Relaxed structures from a DFT study of Ge on S's site in Sb2S3 (Pnma)

They can include metastable forms and reference structures, such as a clean host or a free molecule. Learned potentials proposed many of the starting structures, and made any amorphous part.

A periodic cell (GeS35Sb24), relaxed in r2SCAN+rVV10 with forces of up to 0.13 eV/Å left:
60
Lattice="0 0 -11.2231 0 -11.4668 0 -11.522 0 0" pbc="T T T"
Sb -3.872 -10.31 -11.132
Sb -9.535 -6.862 -10.49
Sb -1.915 -6.903 -10.41
Sb -5.728 -6.898 -10.332
S -1.963 -1.493 -10.182
S -9.626 -1.443 -10.202
S -5.798 -1.449 -10.195
S -9.544 -9.145 -9.539
S -1.878 -9.177 -9.386
S -5.713 -9.148 -9.239
Sb -3.868 -2.57 -8.915
Sb -0.031 -2.581 -8.907
Sb -7.715 -2.541 -8.948
S -11.487 -6.19 -8.704
S -7.707 -6.232 -8.643
S -3.697 -6.263 -8.501
Sb -11.26 -8.322 -7.428
S -7.696 -0.531 -7.402
S -3.867 -0.527 -7.417
S -0.01 -0.537 -7.446
Sb -3.824 -8.422 -7.275
Sb -7.623 -8.287 -7.146
S -1.92 -3.426 -6.701
S -5.763 -3.452 -6.626
S -9.619 -3.418 -6.634
S -5.712 -7.251 -5.893
S -9.514 -7.13 -5.925
S -1.49 -7.721 -5.722
Sb -9.577 -1.147 -5.67
Sb -1.899 -1.141 -5.704
Sb -5.75 -1.188 -5.621
Sb -3.873 -4.569 -4.9
Sb -7.708 -4.535 -4.897
Sb -0.019 -4.54 -4.862
Ge -0.365 -9.799 -4.836
S -7.763 -10.024 -4.583
S -3.969 -10.099 -4.511
S -7.7 -2.263 -3.908
S -3.847 -2.307 -3.922
S -0.032 -2.269 -3.885
Sb -9.671 -8.71 -3.479
Sb -5.848 -8.916 -3.396
S -5.763 -5.191 -3.153
Sb -2.163 -8.975 -3.088
S -9.617 -5.153 -3.136
S -1.924 -5.225 -3.13
S -5.775 -10.922 -1.756
S -9.621 -10.813 -1.847
S -1.983 -10.999 -1.642
Sb -5.739 -3.198 -1.583
Sb -1.915 -3.225 -1.598
Sb -9.599 -3.147 -1.584
S -0.039 -7.979 -0.967
S -7.543 -7.927 -0.865
S -3.914 -8.012 -0.791
S -11.495 -4.298 -0.349
S -7.67 -4.3 -0.348
S -3.84 -4.337 -0.327
Sb -7.706 -10.287 -0.135
Sb -11.465 -10.255 -0.026

A periodic cell (GeS35Sb24), relaxed in r2SCAN+rVV10 with forces of up to 0.13 eV/Å left:
60
Lattice="0 0 -11.2231 0 -11.4668 0 -11.522 0 0" pbc="T T T"
Sb -9.585 -6.877 -10.477
Sb -1.927 -6.882 -10.47
Sb -5.753 -6.866 -10.449
S -9.625 -1.407 -10.17
S -5.79 -1.43 -10.179
S -1.945 -1.417 -10.168
S -5.778 -9.198 -9.492
S -9.602 -9.111 -9.406
S -1.91 -9.118 -9.392
Sb -7.705 -2.535 -8.919
Sb -3.857 -2.539 -8.917
Sb -0.018 -2.528 -8.944
S -7.644 -6.236 -8.662
S -3.866 -6.242 -8.654
S -0.001 -6.231 -8.662
Sb -11.489 -8.312 -7.369
S -7.685 -0.534 -7.385
S -3.854 -0.541 -7.384
S -0.007 -0.538 -7.357
Sb -7.642 -8.276 -7.213
Sb -3.837 -8.286 -7.212
S -9.605 -3.5 -6.62
S -5.76 -3.47 -6.612
S -1.911 -3.498 -6.629
S -1.893 -7.297 -5.907
S -9.58 -7.235 -5.946
S -5.739 -7.203 -5.865
Sb -5.767 -1.195 -5.663
Sb -9.617 -1.218 -5.621
Sb -1.912 -1.226 -5.621
Sb -11.509 -4.608 -4.91
Sb -7.673 -4.577 -4.848
Sb -3.821 -4.585 -4.843
S -7.657 -10.073 -4.563
S -3.907 -10.087 -4.56
Ge -11.521 -10.498 -4.215
S -7.686 -2.309 -3.864
S -3.839 -2.313 -3.867
S -0.003 -2.331 -3.93
Sb -9.55 -8.776 -3.507
Sb -2.014 -8.817 -3.475
Sb -5.781 -8.906 -3.391
S -9.608 -5.19 -3.102
S -5.748 -5.197 -3.089
S -1.898 -5.199 -3.098
S -9.729 -10.867 -1.879
S -1.869 -10.878 -1.804
S -5.763 -10.902 -1.718
Sb -9.588 -3.176 -1.584
Sb -5.745 -3.169 -1.594
Sb -1.907 -3.183 -1.587
S -3.847 -7.965 -0.9
S -7.671 -7.948 -0.92
S 0 -7.935 -0.937
S -11.504 -4.273 -0.296
S -7.668 -4.265 -0.319
S -3.818 -4.267 -0.314
Sb -0.013 -10.263 -0.106
Sb -7.662 -10.229 -0.03
Sb -3.859 -10.246 -0.003

A periodic cell (GeS35Sb24, charge +1, atomic moments summing to 0.5 μB), relaxed in r2SCAN+rVV10 with forces of up to 0.25 eV/Å left:
60
Lattice="0 0 -11.2231 0 -11.4668 0 -11.522 0 0" pbc="T T T"
Sb -0.054 -10.404 -11.222
Sb -9.575 -6.951 -10.491
Sb -5.762 -6.94 -10.513
Sb -2.021 -6.902 -10.394
S -9.66 -1.485 -10.199
S -5.827 -1.471 -10.171
S -1.986 -1.465 -10.193
S -9.659 -9.213 -9.479
S -5.823 -9.192 -9.433
S -1.879 -9.173 -9.421
Sb -7.72 -2.585 -8.889
Sb -3.9 -2.584 -8.93
Sb -0.071 -2.544 -8.91
S -7.721 -6.282 -8.746
S -3.842 -6.286 -8.702
S -0.015 -6.29 -8.656
S -7.745 -0.554 -7.394
S -3.873 -0.567 -7.413
S -0.043 -0.516 -7.405
Sb -7.594 -8.356 -7.334
Sb -0.087 -8.369 -7.341
Sb -3.838 -8.373 -7.176
S -5.799 -3.465 -6.647
S -9.64 -3.412 -6.604
S -1.959 -3.442 -6.634
S -5.735 -7.224 -5.983
S -9.563 -7.147 -6.035
S -1.929 -7.302 -5.92
Sb -5.797 -1.2 -5.656
Sb -9.635 -1.151 -5.619
Sb -1.98 -1.182 -5.648
Sb -7.72 -4.51 -4.873
Sb -0.07 -4.546 -4.879
Sb -3.875 -4.588 -4.844
S -3.87 -10.178 -4.649
S -7.649 -10.009 -4.588
S -3.881 -2.302 -3.906
S -0.057 -2.297 -3.868
S -7.716 -2.24 -3.888
Sb -8.65 -7.78 -3.771
Sb -5.692 -9.013 -3.435
Sb -2.064 -8.979 -3.381
Ge -10.68 -9.384 -3.131
S -5.79 -5.207 -3.118
S -1.957 -5.227 -3.114
S -9.676 -5.127 -3.127
S -9.692 -11.008 -1.781
S -5.784 -10.981 -1.763
S -2.012 -10.981 -1.776
Sb -5.779 -3.211 -1.58
Sb -1.934 -3.201 -1.592
Sb -9.628 -3.129 -1.47
S -11.473 -8.185 -1.163
S -7.706 -8.053 -0.922
S -3.867 -8.038 -0.922
S -7.701 -4.331 -0.321
S -3.854 -4.316 -0.322
S -0.016 -4.307 -0.312
Sb -3.887 -10.35 -0.051
Sb -7.706 -10.347 -0.03

A periodic cell (GeS71Sb48, charge +4), relaxed in r2SCAN+rVV10:
120
Lattice="0 11.4668 -11.2231 0 -11.4668 -11.2231 -11.522 0 -11.2231" pbc="T T T"
Sb -9.504 -1.162 -28.073
Sb -11.52 -4.573 -27.304
S -7.557 1.499 -26.973
S -7.716 -2.277 -26.334
Sb -9.342 2.605 -25.577
S -9.563 6.223 -25.568
S -9.632 -5.215 -25.545
S -9.751 0.471 -24.403
S -5.645 0.53 -24.267
Sb -9.629 -3.175 -24.036
Sb -5.756 -3.176 -24.044
S -7.763 3.39 -23.755
S -11.507 -7.979 -23.411
S -7.692 -4.252 -22.774
S -7.66 7.223 -22.777
S -11.472 7.191 -22.679
Sb -11.512 1.182 -22.642
Sb -7.604 1.183 -22.53
Sb -3.812 1.15 -22.532
Sb -11.475 -10.27 -22.433
Sb -9.611 -6.866 -21.745
Sb -5.658 4.609 -21.713
S -9.667 -1.363 -21.473
Sb -9.544 4.7 -21.486
S -1.923 -1.499 -21.423
S -5.818 -1.403 -21.402
S -9.548 10.083 -21.377
S -9.613 2.294 -20.905
S -5.888 2.269 -20.895
S -9.585 -9.113 -20.695
S -1.905 2.354 -20.669
Sb -7.742 -2.489 -20.208
Sb -7.626 8.998 -20.185
Sb -3.928 -2.561 -20.064
S -11.506 -6.213 -19.962
S -3.932 5.199 -19.98
Sb -11.417 8.948 -20.048
S -7.656 -6.24 -19.89
S -7.672 5.206 -19.879
S -3.833 -6.21 -19.797
S -11.436 5.222 -19.791
S -7.755 -0.533 -18.602
S -3.822 -0.501 -18.638
S -0.04 -0.449 -18.628
Sb -0.007 3.193 -18.606
S -7.596 10.96 -18.57
Sb -7.657 -8.316 -18.36
Sb -3.853 3.134 -18.419
Sb -11.475 3.056 -18.314
Sb -7.692 3.145 -18.321
S -1.92 -3.478 -17.966
S -5.762 -3.447 -17.923
S -9.593 8.088 -17.903
S -9.621 -3.493 -17.833
S -5.729 8.001 -17.811
S -1.966 4.247 -17.265
S -9.594 -7.243 -17.199
S -5.708 -7.213 -17.133
S -9.584 4.27 -17.108
S -5.784 4.28 -17.143
Sb -1.91 -1.242 -16.966
Sb -9.636 -1.202 -16.851
Sb -5.789 -1.206 -16.87
Sb -5.659 10.291 -16.828
Sb -11.423 -4.57 -16.242
Sb -3.922 6.918 -16.215
Sb -3.876 -4.579 -16.13
Sb -7.662 -4.62 -16.041
Sb -7.698 6.887 -16.03
S -3.99 1.443 -15.925
S -3.738 -10.065 -15.834
S -11.468 1.421 -15.798
S -7.685 1.451 -15.768
Ge -1.768 1.271 -15.276
S -3.829 -2.304 -15.176
S -7.661 -2.328 -15.111
S -0.022 -2.295 -15.141
S -3.799 9.102 -15.089
Sb -5.61 -8.878 -14.574
Sb -1.865 -8.931 -14.574
Sb -9.582 2.565 -14.505
Sb -5.79 2.6 -14.531
S -1.918 -5.246 -14.38
S -5.728 -5.22 -14.335
S -5.808 6.261 -14.342
S -1.899 6.21 -14.236
Sb -1.886 3.809 -13.947
S -1.98 0.414 -13.136
S -1.857 -10.925 -12.995
S -9.583 0.564 -12.959
S -5.753 0.584 -12.993
Sb -1.928 -3.219 -12.865
Sb -9.59 -3.199 -12.842
Sb -5.747 -3.169 -12.826
Sb -1.906 8.466 -12.372
S -3.78 3.564 -12.328
S -0.011 3.563 -12.323
S -3.792 -7.998 -12.211
S -7.652 3.506 -12.207
S -3.845 -4.293 -11.562
S -0.018 -4.285 -11.556
S -3.872 7.19 -11.481
Sb -3.823 1.224 -11.332
Sb -7.65 1.23 -11.218
Sb -1.892 -6.883 -10.524
Sb -5.85 4.688 -10.331
S -5.702 -1.358 -10.223
S -1.924 -1.378 -10.209
Sb -1.903 4.692 -10.163
S -5.66 2.342 -9.56
S -1.886 2.354 -9.459
Sb -3.818 -2.507 -8.969
Sb -0.022 -2.503 -8.979
S -3.813 -0.542 -7.368
S -0.005 -0.543 -7.37
Sb -3.797 3.109 -7.169
S -1.917 -3.496 -6.632
S -1.85 4.22 -5.931
Sb -1.893 -1.237 -5.602
S -0.021 -2.392 -3.886

A periodic cell (GeS35Sb24, charge +4), relaxed in HSE06 with forces of up to 0.11 eV/Å left:
60
Lattice="0 0 -11.2231 0 -11.4668 0 -11.522 0 0" pbc="T T T"
Sb -0.001 -10.213 -10.976
Sb -9.653 -6.87 -10.518
Sb -1.856 -6.869 -10.516
Sb -5.761 -6.721 -10.324
S -9.606 -1.425 -10.205
S -1.947 -1.421 -10.204
S -5.782 -1.346 -10.156
S -5.764 -9.231 -9.797
S -9.568 -9.153 -9.548
S -1.957 -9.144 -9.538
Sb -7.702 -2.486 -8.949
Sb -3.843 -2.477 -8.948
Sb -0.013 -2.484 -8.948
S -11.518 -6.243 -8.798
S -7.633 -6.323 -8.735
S -3.897 -6.313 -8.736
S -7.701 -0.502 -7.364
S -3.831 -0.492 -7.372
S -0.007 -0.474 -7.44
Sb -11.517 -8.239 -7.323
Sb -7.675 -8.295 -7.051
Sb -3.828 -8.292 -7.07
S -9.643 -3.43 -6.613
S -5.754 -3.409 -6.592
S -1.863 -3.43 -6.605
S -9.635 -7.175 -6.009
S -1.877 -7.183 -6.009
S -5.746 -7.146 -5.895
Sb -9.527 -1.156 -5.801
Sb -1.998 -1.146 -5.809
Sb -5.765 -1.239 -5.486
Sb -11.502 -4.54 -4.855
Sb -7.637 -4.523 -4.874
Sb -3.85 -4.522 -4.876
S -7.689 -9.88 -4.551
S -3.868 -9.879 -4.552
S -7.693 -2.269 -3.912
S -3.831 -2.273 -3.904
S -0.008 -2.315 -3.577
Ge -11.518 -11.428 -3.527
Sb -5.776 -8.804 -3.371
Sb -9.441 -8.87 -3.058
Sb -2.106 -8.883 -3.07
S -9.578 -5.194 -3.137
S -5.755 -5.175 -3.145
S -1.922 -5.192 -3.135
S -9.755 -11.062 -1.919
S -1.777 -11.068 -1.927
S -5.77 -10.896 -1.844
Sb -5.745 -3.229 -1.579
Sb -9.558 -3.259 -1.541
Sb -1.929 -3.254 -1.55
S -7.869 -8.142 -1.264
S -3.659 -8.144 -1.263
S -0.001 -8.03 -0.925
S -11.5 -4.303 -0.295
S -7.604 -4.312 -0.261
S -3.885 -4.307 -0.267
Sb -7.569 -10.343 -0.077
Sb -3.962 -10.337 -0.077

A periodic cell (GeS35Sb24, charge +3, net moment 1 μB), relaxed in HSE06 with forces of up to 0.12 eV/Å left:
60
Lattice="0 0 -11.2231 0 -11.4668 0 -11.522 0 0" pbc="T T T"
Sb -11.511 -10.201 -10.973
Sb -9.609 -6.894 -10.536
Sb -1.881 -6.874 -10.469
Sb -5.786 -6.768 -10.35
S -9.618 -1.436 -10.201
S -5.769 -1.352 -10.176
S -1.933 -1.423 -10.21
S -5.716 -9.25 -9.748
S -9.594 -9.16 -9.525
S -1.945 -9.162 -9.525
Sb -7.697 -2.479 -8.945
Sb -3.834 -2.464 -8.936
Sb -0.014 -2.492 -8.943
S -11.52 -6.269 -8.786
S -7.626 -6.358 -8.738
S -3.905 -6.343 -8.73
S -7.7 -0.526 -7.359
S -3.817 -0.511 -7.351
S -0.004 -0.502 -7.411
Sb -11.516 -8.25 -7.301
Sb -7.662 -8.346 -7.021
Sb -3.835 -8.323 -7.042
S -9.618 -3.452 -6.636
S -5.752 -3.411 -6.601
S -1.882 -3.44 -6.613
S -9.609 -7.174 -6.023
S -1.887 -7.199 -6
S -5.756 -7.145 -5.903
Sb -9.558 -1.199 -5.755
Sb -1.956 -1.179 -5.737
Sb -5.765 -1.232 -5.519
Sb -11.499 -4.592 -4.857
Sb -7.64 -4.532 -4.889
Sb -3.837 -4.526 -4.9
S -7.743 -9.879 -4.556
S -3.901 -9.834 -4.517
S -7.685 -2.29 -3.913
S -3.832 -2.29 -3.907
S -11.514 -2.32 -3.791
Ge -11.437 -11.234 -3.497
Sb -5.846 -8.78 -3.335
S -5.749 -5.177 -3.156
Sb -9.593 -8.847 -3.135
S -9.565 -5.234 -3.146
S -1.934 -5.231 -3.147
Sb -2.12 -8.783 -3.049
S -1.753 -10.983 -1.971
S -9.703 -11.004 -1.888
S -5.789 -10.883 -1.831
Sb -9.582 -3.276 -1.591
Sb -1.908 -3.271 -1.593
Sb -5.741 -3.227 -1.598
S -3.708 -8.11 -1.216
S -7.814 -8.089 -1.149
S -0.001 -8.024 -0.922
S -11.502 -4.328 -0.319
S -7.624 -4.299 -0.302
S -3.854 -4.295 -0.306
Sb -7.563 -10.288 -0.052
Sb -3.962 -10.319 -0.073

A periodic cell (GeS35Sb24, charge +2), relaxed in HSE06:
60
Lattice="0 0 -11.2231 0 -11.4668 0 -11.522 0 0" pbc="T T T"
Sb -0.036 -10.411 -11.174
Sb -9.568 -6.936 -10.48
Sb -5.818 -6.943 -10.525
Sb -2.033 -6.88 -10.347
S -9.662 -1.473 -10.205
S -1.978 -1.461 -10.185
S -5.817 -1.447 -10.172
S -5.826 -9.213 -9.554
S -9.632 -9.186 -9.493
S -1.888 -9.158 -9.43
Sb -7.727 -2.513 -8.899
Sb -3.897 -2.525 -8.926
Sb -0.06 -2.499 -8.906
S -7.673 -6.309 -8.771
S -3.884 -6.339 -8.707
S -0.02 -6.302 -8.681
Sb -0.117 -8.393 -7.422
S -3.88 -0.562 -7.377
S -7.738 -0.543 -7.374
S -0.037 -0.524 -7.375
Sb -7.573 -8.358 -7.331
Sb -3.838 -8.363 -7.15
S -9.633 -3.406 -6.617
S -5.808 -3.433 -6.636
S -1.959 -3.433 -6.635
S -9.526 -7.195 -6.102
S -5.752 -7.234 -5.973
S -1.909 -7.378 -5.928
Sb -9.624 -1.182 -5.632
Sb -5.793 -1.197 -5.646
Sb -1.984 -1.214 -5.64
Sb -3.877 -4.569 -4.864
Sb -7.691 -4.486 -4.913
Sb -0.06 -4.535 -4.904
S -7.621 -10.019 -4.57
S -3.798 -10.105 -4.532
Sb -8.652 -7.824 -3.852
S -7.718 -2.272 -3.903
S -3.878 -2.314 -3.918
S -0.053 -2.318 -3.896
Sb -5.695 -9.013 -3.396
S -5.79 -5.197 -3.159
S -1.962 -5.226 -3.163
S -9.675 -5.142 -3.173
Sb -2.058 -8.911 -3.1
Ge -10.741 -9.297 -3.001
S -9.775 -10.977 -1.801
S -5.791 -10.961 -1.756
S -1.963 -10.98 -1.733
Sb -5.778 -3.256 -1.598
Sb -1.936 -3.261 -1.608
Sb -9.633 -3.216 -1.519
S -11.5 -8.161 -1.05
S -3.821 -8.098 -0.977
S -7.737 -8.032 -0.952
S -7.698 -4.341 -0.336
S -3.858 -4.323 -0.336
S -0.021 -4.323 -0.328
Sb -3.931 -10.38 -0.058
Sb -7.713 -10.305 -0.048

A periodic cell (GeS35Sb24, charge +1, net moment 1 μB), relaxed in HSE06 with forces of up to 0.13 eV/Å left:
60
Lattice="0 0 -11.2231 0 -11.4668 0 -11.522 0 0" pbc="T T T"
Sb -7.555 -10.151 -11.155
Sb -9.578 -6.922 -10.509
Sb -5.737 -6.855 -10.451
Sb -1.882 -6.913 -10.472
S -9.657 -1.439 -10.168
S -1.978 -1.451 -10.147
S -5.822 -1.41 -10.146
S -5.845 -9.189 -9.527
S -9.566 -9.125 -9.446
S -1.864 -9.101 -9.337
Sb -7.74 -2.507 -8.912
Sb -3.898 -2.514 -8.894
Sb -0.045 -2.505 -8.908
S -11.475 -6.258 -8.688
S -3.896 -6.317 -8.687
S -7.637 -6.234 -8.719
Sb -0.048 -8.366 -7.475
S -7.736 -0.54 -7.352
S -3.878 -0.549 -7.35
Sb -7.568 -8.236 -7.272
S -0.029 -0.535 -7.344
Sb -3.821 -8.283 -7.144
S -9.637 -3.451 -6.607
S -5.796 -3.438 -6.601
S -1.951 -3.436 -6.614
S -9.505 -7.176 -6.017
S -1.867 -7.38 -5.912
S -5.717 -7.185 -5.863
Sb -9.641 -1.203 -5.644
Sb -5.794 -1.206 -5.623
Sb -1.976 -1.212 -5.62
Sb -3.892 -4.558 -4.859
Sb -0.044 -4.554 -4.864
Sb -7.715 -4.52 -4.853
S -3.81 -10.071 -4.502
S -7.527 -10.031 -4.525
Ge -11.117 -10.334 -4.01
S -7.729 -2.278 -3.875
S -3.872 -2.306 -3.895
S -0.039 -2.318 -3.887
Sb -9.258 -8.417 -3.841
Sb -1.922 -8.984 -3.267
Sb -5.669 -8.892 -3.332
S -9.641 -5.157 -3.124
S -5.787 -5.167 -3.118
S -1.954 -5.208 -3.128
S -10.059 -11.016 -2.078
S -1.998 -10.954 -1.69
S -5.696 -10.863 -1.684
Sb -9.626 -3.186 -1.564
Sb -5.776 -3.202 -1.577
Sb -1.938 -3.247 -1.584
S -7.686 -7.971 -0.975
S -3.776 -8.027 -0.874
S -0.026 -7.996 -0.92
S -7.688 -4.273 -0.321
S -3.868 -4.292 -0.315
S -0.011 -4.289 -0.312
Sb -0.01 -10.335 -0.152
Sb -3.841 -10.317 -0.007

A periodic cell (GeS35Sb24), relaxed in HSE06:
60
Lattice="0 0 -11.2231 0 -11.4668 0 -11.522 0 0" pbc="T T T"
Sb -3.832 -10.292 -11.218
Sb -7.542 -10.125 -11.14
Sb -9.583 -6.897 -10.453
Sb -5.749 -6.858 -10.453
Sb -1.919 -6.911 -10.431
S -9.64 -1.435 -10.16
S -5.799 -1.427 -10.171
S -1.952 -1.453 -10.141
S -5.864 -9.179 -9.495
S -9.584 -9.109 -9.42
S -1.865 -9.094 -9.311
Sb -7.712 -2.495 -8.905
Sb -3.88 -2.516 -8.9
Sb -0.018 -2.519 -8.914
S -11.484 -6.243 -8.654
S -7.663 -6.229 -8.68
S -3.901 -6.308 -8.648
Sb -11.517 -8.339 -7.419
S -3.868 -0.555 -7.363
S -7.692 -0.535 -7.371
S -0.008 -0.559 -7.332
Sb -7.62 -8.229 -7.219
Sb -3.81 -8.294 -7.145
S -9.608 -3.49 -6.616
S -1.931 -3.456 -6.625
S -5.777 -3.443 -6.608
S -9.53 -7.175 -5.956
S -1.87 -7.368 -5.894
S -5.726 -7.202 -5.85
Sb -5.783 -1.195 -5.662
Sb -9.659 -1.216 -5.614
Sb -1.929 -1.221 -5.607
Sb -11.515 -4.564 -4.932
Sb -7.684 -4.542 -4.853
Sb -3.843 -4.566 -4.848
S -3.834 -10.077 -4.519
S -7.591 -10.038 -4.522
Ge -11.31 -10.464 -4.193
S -7.685 -2.315 -3.851
S -3.847 -2.318 -3.886
S -0.016 -2.314 -3.947
Sb -9.466 -8.591 -3.737
Sb -5.702 -8.895 -3.386
Sb -1.914 -8.912 -3.329
S -9.628 -5.162 -3.142
S -5.749 -5.191 -3.11
S -1.912 -5.197 -3.142
S -10.099 -10.937 -2.163
S -2.022 -10.891 -1.704
S -5.698 -10.838 -1.665
Sb -1.921 -3.252 -1.584
Sb -9.601 -3.199 -1.589
Sb -5.757 -3.204 -1.611
S -0.048 -7.954 -0.924
S -7.662 -7.93 -0.931
S -3.823 -7.986 -0.814
S -11.512 -4.295 -0.318
S -7.678 -4.266 -0.342
S -3.834 -4.292 -0.324
Sb -0.016 -10.299 -0.215

A periodic cell (GeS35Sb24, charge -1, net moment 1 μB), relaxed in HSE06:
60
Lattice="0 0 -11.2231 0 -11.4668 0 -11.522 0 0" pbc="T T T"
Sb -7.71 -10.251 -11.195
Sb -3.839 -10.256 -11.201
Sb -5.755 -6.933 -10.451
Sb -9.618 -6.902 -10.409
Sb -1.896 -6.902 -10.405
S -9.638 -1.486 -10.174
S -5.794 -1.475 -10.196
S -1.948 -1.492 -10.173
S -9.617 -9.144 -9.424
S -1.906 -9.145 -9.419
S -5.754 -9.115 -9.339
Sb -0.029 -2.596 -8.93
Sb -7.706 -2.525 -8.917
Sb -3.878 -2.533 -8.921
S -11.52 -6.251 -8.685
S -7.708 -6.238 -8.672
S -3.802 -6.237 -8.663
S -3.876 -0.554 -7.409
S -0.023 -0.603 -7.411
S -7.696 -0.544 -7.409
Sb -7.655 -8.226 -7.199
Sb -3.834 -8.235 -7.206
Sb -11.497 -8.296 -7.108
S -1.934 -3.443 -6.654
S -9.614 -3.443 -6.648
S -5.777 -3.429 -6.636
S -9.591 -7.177 -5.893
S -5.745 -7.189 -5.906
S -1.884 -7.207 -5.877
Sb -9.678 -1.17 -5.652
Sb -5.793 -1.18 -5.678
Sb -1.916 -1.181 -5.658
Sb -7.696 -4.533 -4.896
Sb -3.841 -4.541 -4.883
Sb -0.004 -4.536 -4.938
Ge -0.014 -10.211 -4.716
S -7.668 -10.06 -4.538
S -3.913 -10.077 -4.546
S -0.017 -2.263 -3.968
S -7.697 -2.297 -3.909
S -3.852 -2.297 -3.914
Sb -9.585 -8.915 -3.362
Sb -1.986 -8.939 -3.375
Sb -5.783 -8.98 -3.316
S -9.621 -5.15 -3.174
S -5.764 -5.176 -3.158
S -1.911 -5.151 -3.17
S -9.587 -10.862 -1.709
S -5.769 -10.905 -1.689
S -1.946 -10.876 -1.711
Sb -9.591 -3.204 -1.61
Sb -5.756 -3.206 -1.63
Sb -1.919 -3.208 -1.602
S -7.629 -7.992 -0.868
S -3.889 -7.995 -0.873
S -0.005 -7.991 -0.943
S -11.512 -4.296 -0.373
S -7.679 -4.286 -0.382
S -3.827 -4.29 -0.377
Sb -0.011 -10.237 -0.011

A periodic cell (GeS35Sb24, charge -2), relaxed in HSE06:
60
Lattice="0 0 -11.2231 0 -11.4668 0 -11.522 0 0" pbc="T T T"
Sb -7.738 -10.24 -11.162
Sb -3.829 -10.247 -11.191
Sb -0.024 -10.21 -11.182
Sb -5.749 -6.963 -10.532
Sb -9.684 -6.844 -10.356
Sb -1.82 -6.838 -10.356
S -9.628 -1.492 -10.175
S -5.782 -1.496 -10.203
S -1.934 -1.499 -10.171
S -9.605 -9.14 -9.465
S -1.922 -9.141 -9.478
S -5.745 -9.088 -9.337
Sb -0.016 -2.634 -8.952
Sb -7.692 -2.529 -8.91
Sb -3.873 -2.542 -8.92
S -11.52 -6.148 -8.771
S -7.73 -6.203 -8.688
S -3.77 -6.206 -8.681
S -3.869 -0.553 -7.428
S -0.019 -0.616 -7.41
S -7.686 -0.538 -7.429
Sb -7.668 -8.183 -7.223
Sb -3.816 -8.188 -7.222
Sb -11.497 -8.542 -6.759
S -1.913 -3.453 -6.658
S -5.77 -3.426 -6.653
S -9.614 -3.452 -6.647
S -5.741 -7.171 -5.929
S -1.885 -7.185 -5.853
S -9.578 -7.182 -5.846
Sb -5.799 -1.169 -5.713
Sb -1.894 -1.168 -5.651
Sb -9.717 -1.141 -5.624
Sb -11.507 -4.545 -5.009
Sb -3.821 -4.55 -4.87
Sb -7.698 -4.537 -4.899
Ge -11.52 -10.258 -4.657
S -7.666 -10.096 -4.551
S -3.892 -10.096 -4.554
S -0.011 -2.263 -4.009
S -7.675 -2.299 -3.921
S -3.851 -2.301 -3.922
Sb -9.563 -8.983 -3.326
Sb -5.778 -9.045 -3.263
Sb -1.976 -8.995 -3.35
S -5.751 -5.178 -3.157
S -9.611 -5.135 -3.189
S -1.898 -5.138 -3.181
S -5.767 -10.969 -1.694
S -9.57 -10.892 -1.666
S -1.953 -10.901 -1.681
Sb -5.743 -3.186 -1.652
Sb -9.565 -3.175 -1.643
Sb -1.925 -3.178 -1.634
S -11.52 -7.997 -0.955
S -7.592 -8.018 -0.907
S -3.926 -8.02 -0.93
S -11.5 -4.25 -0.418
S -7.671 -4.272 -0.407
S -3.811 -4.275 -0.397

A periodic cell (GeS35Sb24, charge +4), relaxed in DD-RSH-CAM:
60
Lattice="0 0 -11.2231 0 -11.4668 0 -11.522 0 0" pbc="T T T"
Sb -0.001 -10.218 -10.979
Sb -9.65 -6.87 -10.521
Sb -1.859 -6.868 -10.517
Sb -5.762 -6.719 -10.325
S -9.607 -1.426 -10.209
S -1.948 -1.421 -10.207
S -5.784 -1.347 -10.16
S -5.764 -9.232 -9.79
S -9.566 -9.155 -9.546
S -1.959 -9.145 -9.535
Sb -7.702 -2.491 -8.951
Sb -3.844 -2.481 -8.95
Sb -0.014 -2.488 -8.949
S -11.518 -6.239 -8.799
S -7.634 -6.318 -8.731
S -3.897 -6.307 -8.732
S -7.7 -0.502 -7.365
S -3.831 -0.492 -7.373
S -0.007 -0.473 -7.441
Sb -11.517 -8.24 -7.327
Sb -3.826 -8.294 -7.067
Sb -7.675 -8.297 -7.048
S -9.643 -3.433 -6.613
S -5.753 -3.41 -6.592
S -1.861 -3.433 -6.604
S -9.637 -7.172 -6.005
S -1.875 -7.181 -6.004
S -5.745 -7.143 -5.892
Sb -9.529 -1.156 -5.796
Sb -1.997 -1.146 -5.804
Sb -5.766 -1.234 -5.489
Sb -11.502 -4.553 -4.863
Sb -7.638 -4.525 -4.876
Sb -3.85 -4.524 -4.878
S -7.693 -9.882 -4.555
S -3.865 -9.88 -4.555
S -7.694 -2.267 -3.911
S -3.83 -2.272 -3.904
S -0.009 -2.316 -3.578
Ge -11.518 -11.428 -3.523
Sb -5.777 -8.802 -3.37
Sb -9.449 -8.866 -3.061
Sb -2.099 -8.88 -3.073
S -9.58 -5.196 -3.137
S -5.755 -5.175 -3.144
S -1.92 -5.194 -3.135
S -9.751 -11.063 -1.916
S -1.78 -11.07 -1.924
S -5.77 -10.9 -1.845
Sb -5.745 -3.224 -1.579
Sb -9.558 -3.256 -1.541
Sb -1.927 -3.251 -1.55
S -7.867 -8.135 -1.267
S -3.661 -8.138 -1.266
S -0.001 -8.03 -0.928
S -11.498 -4.303 -0.292
S -7.603 -4.312 -0.258
S -3.885 -4.306 -0.264
Sb -7.572 -10.34 -0.078
Sb -3.96 -10.334 -0.077
